Calculated properties

Compound	Symmetry	Case	Functional	Remark	Volume [Å³ per atom]	experiment
MoGaOF2	P4/mmm	-	vdW-DF-cx	doubtful	14	-
Fe4CoNi15	P4/mmm, No. 123	-3% uniaxial deformation along [110]	r²SCAN	-	11	-
Ir3Zn4	R-3m, No. 166	-	LDA	-	14	-
CdPd2Zn	Fm-3m	-	SCAN	-	15	-
MoWO6	P4mm	-3% biaxial strain in the (001) plane	r²SCAN	-	14	-
3R graphite (C)	-	+2.4% uniaxial deformation along [1-100]	r2SCAN+rVV10	-	9	unstrained C (R-3m): volume = 8.74 Å³/atom (diffraction)
Y3ScO6	R3	-0.8% uniaxial strain along [0001]	GGA-PBEsol	-	13	-
Mn5Pd	P-3m1	-	N12	doubtful	11	-
NiAs-type AlAs	P63/mmc	+1% uniaxial strain along [0001]	OFR2	-	18	unstrained AlAs (F-43m): volume = 22.67 Å³/atom (diffraction)
Hf2SnS4Se2	P3m1	+0.75% biaxial strain in the (0001) plane	rev-vdW-DF2	-	24	-
YBiC3N6	Cm, No. 8	-	vdW-DF-C09	-	13	-
LiTiIrSn	F-43m, No. 216	-	r²SCAN	-	15	-
Ti3S4SeTe	P3m1, No. 156	2 GPa	rev-vdW-DF2	-	19	-
Hg2Zn3S2Se3	Imm2, No. 44	-	Stillinger-Weber (force field)	-	24	-
TaCo2	Fd-3m, No. 227	moments aligned ferromagnetically	GGA-PBEsol	-	12	TaCo2 (Fd-3m): volume = 12.59 Å³/atom (diffraction)
Ag7Pb	Fm-3m, No. 225	-	mBEEF	-	19	-
Sr4TaVN2O6	Amm2, No. 38	-	r²SCAN	-	14	-
Ba2ZrGeO6	P4/mmm	-	HSE	-	13	-
PS2	C2/m, No. 12	-	PET-OMAD-S+D3(BJ) (machine-learned potential)	-	19	-
InGa3P2As2	R3m, No. 160	-	GFN1-xTB (tight binding)	-	24	-
DyAuPd4	F-43m, No. 216	-	PET-OMat-S (machine-learned potential)	-	18	-
SrRuFeP2	I-4m2, No. 119	-	PET-OMat-S (machine-learned potential)	-	18	-
SnC	P-4m2	-	SCAN+rVV10	-	17	-
Ta4BC	P4/mbm, No. 127	-	GGA-PBEsol	-	13	-